Computed values

Compound	Symmetry	System	Functional	Average volume per atom [Å³ per atom]	experiment
GaAl7N8	Cmmm	+1% biaxial strain in the (001) plane	DFT-PBEsol	8.6	-
CuTl3Sb2Te2	P-4m2	-	DFT-PBEsol	33.6	-
In$_{2}$ScYN$_{4}$	C2/m, no. 12	(001) plane strained biaxially by +1.2%	r2SCAN+rVV10	12.9	-
BaMnO2	Cmcm	-	DFT-PBEsol	16.3	-
CrP	Cmcm	-	DFT-HSE06	11.3	CrP (Pnma): volume = 12.47 Å³/atom (diffraction)
kesterite-type ZnCu$_{2}$GeTe$_{4}$	-	-	DFT-PBEsol	26.6	-
ordered Zr$_{0.5}$Ti$_{0.5}$S$_{2}$	Imma, no. 74	-	DFT-r2SCAN	21.8	-
ZrScRh10	C2/m	-1.5% uniaxial strain along [100]	HISS	14.3	-
InAgSe$_{2}$	P3m1, no. 156	-	DFT-PBEsol	27.6	InAgSe2 (I-42d): volume = 27.00 Å³/atom (diffraction)
Mo$_{2}$RuNb	F-43m, no. 216	-	DFT-HSE06	15.4	-
tetragonal PbBaO$_{3}$	-	(100) plane strained biaxially by +1%	r2SCAN+rVV10	15.7	unstrained PbBaO3 (C2/m): volume = 15.47 Å³/atom (diffraction)
AuKRbAs	Ama2, no. 40	-	DFT-PBEsol	30.4	-